DFT results

At the DFT-PBEsol level, Ga₂ScAlO₆ (P1, no. 1) shows a lattice constant a of 6.159 Å, a lattice constant b of 6.329 Å, a lattice constant c of 6.652 Å, a density of 4.733 g/cm³, a mean distance to the nearest neighbour of 1.856 Å and a shortest distance from Al to its first shell of neighbours of 1.765 Å. According to DFT-PBE, tetragonal CuMnAs (biaxially strained by +1.5% in the (001) plane) has a density of states within about 0.2 eV of the Fermi level of 0.282 states/eV per atom, a largest spin moment on one atom of 3.506 μB, an energy relative to the unstrained cell of 1.957 meV/atom and a mean in-plane stress, positive in tension of 1.685 GPa. When CuMnAs (tetragonal Cu2Sb type, P4/nmm) is measured, the ordered moment is 3.6 μB (film, for Mn, 300 K, neutron diffraction). At the r²SCAN+rVV10 level, PtSnWSe6 (P3m1) (at 1 GPa) shows a density of states within about 0.2 eV of the Fermi level of 0.175 states/eV per atom. At the PET-OMAD-S (machine-learned potential) level, hexagonal WC (P-6m2) (+1.5% biaxial strain in the (0001) plane) shows a volume of 10.6 Å³ per atom. In the lab, unstrained WC (P-6m2) shows a volume of 10.32 Å³/atom (diffraction). At the PET-OMat-S (machine-learned potential) level, CoPdGeSi (Pmm2, no. 25) shows a bulk modulus of 156 GPa. According to MACE-MPA-0 (machine-learned potential), HfZrSn₂O₈ (P2, no. 3) has a shear modulus (Hill average) of 69.69 GPa, a Young's modulus (Hill average) of 181.7 GPa, a Poisson's ratio (Hill average) of 0.304, a longitudinal speed of sound in a polycrystal of 5.926 km/s, a transverse speed of sound in a polycrystal of 3.147 km/s and an elastic Debye temperature of 451.3 K. At the DFT-PBEsol level, Ba2SnTiO6 (Amm2) shows a lattice constant a of 8.055 Å, a lattice constant b of 5.774 Å, a lattice constant c of 5.795 Å, a density of 6.621 g/cm³ and a mean distance to the nearest neighbour of 2.125 Å. At the PET-OMAD-S (machine-learned potential) level, Hf2ZrTiO8 (C222) (+1.2% biaxial strain in the (001) plane) shows a volume of 13.4 Å³ per atom.